Crystal  Symmetry  System  lab value  Theory  Remark  Result
cubic CaZnAg4  F-43m, No. 216  -  -  DFT (LDA)  -  average volume per atom 18 Å3/atom
tetragonal TiGaAs  P4/nmm, No. 129  -  -  DFT (r2SCAN)  -  electrical resistivity at 300 K 44 μΩ·cm
rhombohedral GaAl2B2As5  R3m, No. 160  -  -  HLE17  -  computed direct band gap 0.471 eV
orthorhombic GeCl2 (germanium dichloride)  Pnma, No. 62  -  -  r2SCAN+D3(BJ)  -  average volume per atom 30 Å3/atom
orthorhombic InGaPSb  Pmm2, No. 25  under biaxial strain of +1% in the (100) plane  -  hybrid DFT (HSE06)  -  computed direct band gap 0.188 eV
tetragonal Ag4Cl3Br  I-42m, No. 121  -  -  r2SCAN+D3(BJ)-ATM  -  hole eff. mass (directional harmonic avg.) 0.835 m0
monoclinic Li2SnGeSeS3  Cm, No. 8  -  -  DFT (PBEsol)  -  conduction-band effective mass 0.33 m0
monoclinic Zn4AsPN6  Cm, No. 8  biaxially strained by +2% in the (010) plane, cell otherwise fixed  -  DFT (PBEsol)  -  static dielectric constant ε_0 12
rhombohedral Ba3Lu4O9  R32, No. 155  biaxially strained by +2% in the (0001) plane, cell otherwise fixed  unstrained Ba3Lu4O9 (R3): band gap 5.64 eV (powder, diffuse reflectance)  hybrid DFT (HSE06)  -  computed direct band gap 4.538 eV
hexagonal LaHI2  P6_3/mmc, No. 194  -  -  HSE06+BSE  -  index of refraction n at a wavelength of 589 nm accounting for electron-hole attraction 2.486
BaCu2P4  I4/mmm  -  -  DFT (LDA)  -  DOS near E_F (about ±0.2 eV) 0.343 states/eV per atom
monoclinic CdH4O2Br2  C2/m, No. 12  -  -  DFT (PBEsol)  -  formation enthalpy -1.0 eV per atom
rhombohedral GaN (gallium nitride)  R3m, No. 160  under biaxial strain of +1.6% in the (0001) plane  unstrained GaN (P63mc): volume 11.52 Å³/atom (diffraction)  DFT (r2SCAN)  -  average volume per atom 12 Å3/atom
tetragonal Nb6WPt  I4/mmm, No. 139  -  -  r2SCAN+D3(BJ)+SOC  -  average volume per atom 17 Å3/atom
rhombohedral Sr3W2O9  R-3m, No. 166  -  -  HSE06+BSE  -  lowest direct exciton binding energy 0.739 eV; photon energy of the first optically allowed exciton resonance 3.446 eV; index of refraction n at a wavelength of 589 nm accounting for electron-hole attraction 2.218
W3Mo3Al2  P-4m2  -  -  DFT (PBEsol)  -  single-crystal elastic constant C33 290.2 GPa; single-crystal elastic constant C44 132.1 GPa; ν_H 0.366; polycrystalline longitudinal sound velocity 5.309 km s⁻¹; polycrystalline shear wave velocity 2.443 km s⁻¹; Debye temperature from elastic constants 330.9 K
PbCl4  I-42m  -  -  r2SCAN+D3(BJ)  without LO-TO splitting  ω_max(Γ) 331 cm⁻¹
trigonal CdZnSeTe  P3m1, No. 156  -  -  Stillinger-Weber (force field)  -  min. optical phonon freq. at Γ (imag. as negative) 39.84 cm⁻¹
Zr4ZnSiC2  P-6m2  -  -  SevenNet-0 (machine-learned potential)  -  bulk modulus 129 GPa
monoclinic Cd4Hg2Se2TeS3  C2, No. 5  -  -  Stillinger-Weber (force field)  without LO-TO splitting  ω_max(Γ) 356 cm⁻¹
tetragonal B2CSe  I-42d, No. 122  -  -  DFT (LDA)  -  average volume per atom 10 Å3/atom
monoclinic Mg4BeCdTe6  Cm, No. 8  -  -  PET-OMat-S (machine-learned potential)  -  polycrystalline shear wave velocity 1.858 km s⁻¹; Debye temperature from elastic constants 194.2 K
orthorhombic ScIn2AlN4  Amm2, No. 38  10 GPa  -  PET-OMat-S (machine-learned potential)  -  average volume per atom 13 Å3/atom
hexagonal ZrVB4  P6/mmm, No. 191  same cell size and shape as TaVB4  -  hybrid DFT (HSE06)  -  DOS near E_F (about ±0.2 eV) 0.229 states/eV per atom
trigonal WMo3Se7Te  P3m1, No. 156  4.5 GPa  -  rVV10  -  min. optical phonon freq. at Γ (imag. as negative) 23.08 cm⁻¹
MgZn2Se3  Imm2  -  -  DFT (PBEsol)  -  formation enthalpy -0.8 eV per atom
hexagonal Sc2As  P-62m, No. 189  -  -  DFT (r2SCAN)  -  theoretical density 4.583 g/cc; mean nearest-neighbour (NN) spacing 2.792 angstrom; unit-cell edge length a 7.318 angstrom; cell parameter along the c axis 3.862 angstrom; mean first-shell distance at the Sc site 3.069 angstrom
tetragonal NaGaS2  I4/mcm, No. 140  -  -  hybrid DFT (HSE06)  -  single-crystal elastic constant C33 107.3 GPa; single-crystal elastic constant C44 5.94 GPa; maximum zone-centre vibrational frequency of the computational cell 393.0 cm⁻¹; ν_H 0.308
monoclinic In3GaP3As  Cm, No. 8  under biaxial strain of -1.2% in the (001) plane  -  DSH  -  computed E_gap 1.2 eV
cubic ZrV4W  F-43m, No. 216  -  -  PET-MAD-S 1.6 (machine-learned potential)  without LO-TO splitting  ω_max(Γ) 272 cm⁻¹
cubic LiHfPdAl  F-43m, No. 216  -  -  PET-MAD-S 1.6+D3(BJ) (machine-learned potential)  -  formation enthalpy -0.6 eV per atom
TaNbCr4C4N2  Imm2  -  -  hybrid DFT (HSE06)  -  computed E_gap 0.0 eV